How well do first-principles methods describe hcp Ag?

Lattice constant c. Measurements give 4.79 Å (diffraction) and 4.8 Å (2H). Calculations give 4.753 Å with r2SCAN, 4.708 Å with PBE+D3(BJ), 4.63 Å with LDA, 4.698 Å with PBEsol and 4.801 Å with PBE.

Lattice constant a. Measurements give 2.93 Å (diffraction). Calculations give 2.933 Å with PBE, 2.834 Å with LDA, 2.866 Å with PBEsol, 2.904 Å with r2SCAN and 2.885 Å with PBE+D3(BJ).

Volume. Experiment gives 17.81 Å³/atom (diffraction). Calculations give 16.94 Å³/atom with HSEsol, 15.91 Å³/atom with PBEsol+D3(BJ), 18.62 Å³/atom with BEEF-vdW, 17.87 Å³/atom with PBE, 17.75 Å³/atom with r2SCAN-L, 16.79 Å³/atom with PBE+D3, 16.97 Å³/atom with r2SCAN+rVV10, 16.67 Å³/atom with AM05, 17.81 Å³/atom with HSE12, 16.07 Å³/atom with LDA, 17.79 Å³/atom with HSE06, 16.69 Å³/atom with PBEsol, 18.11 Å³/atom with PW91 and 17.34 Å³/atom with r2SCAN.